Computed values

Compound & Space group & System & Functional & Result & experiment \\
\hline
V$_{5}$Ni & Cmmm & fixed V$_{5}$Pt cell & HSE06 & lowest q = 0 optical phonon frequency ν$_{opt}$ (minus sign if imaginary) 111.2 cm⁻¹ & - \\
RbIr$_{2}$As$_{2}$ & I4/mmm & - & PBEsol & electronic density of states near the Fermi level (within about 0.4 eV) 0.306 states/eV per atom & - \\
Ru$_{4}$Zr$_{3}$Ge & Im$\bar{3}$m & - & HSE06 & ΔH$_{f}$ -0.84 eV/atom & - \\
La$_{4}$S$_{2}$TeSeH$_{4}$ & C2/m & - & PET-OMat-S (machine-learned potential) & ΔH$_{f}$ -1.50 eV/atom & - \\
K2AgAs & Cmcm & - & r2SCAN & ΔH$_{f}$ -0.50 eV/atom & - \\
RbInO2 & R-3m & +1.5% uniaxial strain along [0001] & LDA & ΔE vs. the undeformed cell 1.724 meV atom⁻¹; tension-positive uniaxial stress 2.459 GPa & - \\
1T-HfS2 & P-3m1 & at 2 GPa & HSE06+D3(BJ) & calculated bandgap energy 1.57 eV & HfS2 (1T octahedral layered, P-3m1) at ambient pressure: band gap 1.96 eV \\
Mg$_{2}$Al$_{2}$Te$_{4}$Se & P$\bar{3}$m1 & -0.5% axial strain in the [1$\bar{1}$00] direction & vdW-DF2 & lowest q = 0 optical phonon frequency ν$_{opt}$ (minus sign if imaginary) -33.85 cm⁻¹ & - \\